Computed values

| Formula | Space group | Case | Functional | Remark | Theoretical electronic band gap [eV] | lab value |
|---|---|---|---|---|---|---|
| Fe2TiO4 | Fd-3m | - | DFT (PBEsol) | - | 0.00 | band gap 2.2 eV |
| rhombohedral B2NP | #160 | +1.6% (11-20) biaxial strain | B3LYP | - | 1.59 | - |
| cubic antiperovskite Ca3GeO | - | - | DFT (LDA) | - | 0.00 | Ca3GeO (Imma): band gap 0.8 eV (powder, diffuse reflectance) |
| monoclinic GeSiO4 | #4 | +3% [100] uniaxial strain, lateral dimensions fixed | HSE06@PBE | - | 6.08 | - |
| orthorhombic SnSi3O8 | #71 | - | DFT (r2SCAN) | - | 3.81 | - |
| trigonal MgCdSSe | #156 | - | vdW-DF-cx | - | 1.56 | - |
| SrAl2TiO6 | R32 | - | hybrid DFT (HSE06) | - | 3.11 | - |
| monoclinic SiGe | #8 | - | HSE06@PBE | - | 1.04 | Si0.5Ge0.5 (alloy, amorphous): optical gap 1.43 eV (film, hydrogenated a-Si,Ge:H, about 50 at.% Ge, magnetron sputtered, Tauc plot) |
| SiGe5N8 | Pm | +1.5% biaxial strain in the (001) plane, other dimensions held | HSE06@PBE | - | 3.77 | - |
| triclinic AlNbO4 (aluminum niobate) | #2 | - | r²SCAN+D3(BJ)-ATM | - | 3.23 | - |
| orthorhombic HfGe2SiO8 | #47 | - | DFT (PBEsol) | - | 1.52 | - |
| tetragonal MoWO6 | #103 | +0.5% (001) biaxial strain | HSE06@PBE | - | 2.42 | - |
| rhombohedral Sn2Cu3Co3 | #160 | - | DFT (PBEsol) | - | 0.00 | - |
| trigonal In2AsSb | #156 | +2% (0001) biaxial strain | hybrid DFT (HSE06) | - | 0.00 | InAs0.50Sb0.50 (alloy, zinc blende, F-43m): band gap 0.11 eV (film, 5 K, magneto-infrared transmission) |
| rhombohedral MgGeO3 (magnesium metagermanate) | #155 | +0.8% (11-20) biaxial strain | HSE06@PBE | - | 4.78 | unstrained MgGeO3 (Pbca): optical gap 5.68 eV (polycrystal, 295 K, diffuse reflectance) |
| rhombohedral ZnK4CSe | #160 | -2% (0001) biaxial strain | DFT (LDA) | doubtful: the gap is so narrow that the bands may be crossed or inverted | 0.12 | - |
| Cd2SeTe | - | sheet | RPBE | doubtful: so small a gap may close between the k-points | 0.08 | - |
| hexagonal Sc5GaN6 | #187 | uniaxial strain ε = -1.5% along [0001] | hybrid DFT (HSE06) | - | 2.10 | - |
| hexagonal MoWB4 | #187 | - | WC | - | 0.00 | - |
| tetragonal TiSnBa2O6 | #123 | +1.5% (001) biaxial strain | DFT (LDA) | - | 1.83 | - |
| BiSb5Te9 | - | two-dimensional (2D) nanosheet, uniaxial ε = +0.5% along the shortest lattice translation | HSE06@PBE | - | 1.04 | - |
| rhombohedral Mn5S4Se | #160 | - | DFT (PBE) | doubtful: so small a gap may close between the k-points | 0.02 | - |
| monoclinic Pb4Se3Te | #12 | +1.5% (100) biaxial strain | PBEsol0 | - | 1.13 | - |
| monoclinic FeMnNa2F6 | #12 | - | HSE03 | not the ground state | 3.00 | - |